Simulation summary

CsAlVF6 (Imma) by r2SCAN+U → J_s 0.26 T
HfZr2Zn2 (P4/mbm) by DFT-r2SCAN → J_s 0.11 T, electron spin polarisation at ε_F -13 %
C8H13BaCoNO10 (P-1) by r2SCAN+U+rVV10 → J_s 0.11 T
Ti2Co5GaB2 (P4/mbm) by DFT-r2SCAN → J_s 0.17 T, electron spin polarisation at ε_F 70 %
monoclinic PbFe3C4O12 (C2) by r2SCAN+U → J_s 0.21 T
monoclinic Mn3Zn2LiO8 (C2/m) by r2SCAN+U → J_s 0.83 T
La12Ag5In (Immm) by DFT-r2SCAN → J_s 0.025 T, electron spin polarisation at ε_F 0.0 %
orthorhombic Co5Fe3 (Amm2) by DFT-r2SCAN → J_s 2.33 T, electron spin polarisation at ε_F -60 %
hexagonal MgSc3C (P63/mmc) by DFT-r2SCAN → J_s 0.12 T, electron spin polarisation at ε_F -60 %
orthorhombic IrMn5 (Cmmm) by DFT-r2SCAN → J_s 0.42 T, electron spin polarisation at ε_F -15 %
hexagonal PdMnGe (P-62m) by DFT-r2SCAN → J_s 0.92 T, electron spin polarisation at ε_F 1 %; vs experiment: saturation moment per atom 1.167 μB (powder, 6 K, saturation magnetization)
monoclinic Co3CrP4O16 (Pm) by r2SCAN+U → J_s 0.044 T
orthorhombic GaAuLa2 (Amm2) by DFT-r2SCAN → J_s 0.013 T, electron spin polarisation at ε_F 8 %
NaLi2VBr6 (R3) by r2SCAN+U+rVV10 → J_s 0.095 T
NaAmPO4 (P3m1) by DFT-r2SCAN → J_s 0.90 T
tetragonal MoCs3F6 (I4/mmm) by r2SCAN+U → J_s 0.15 T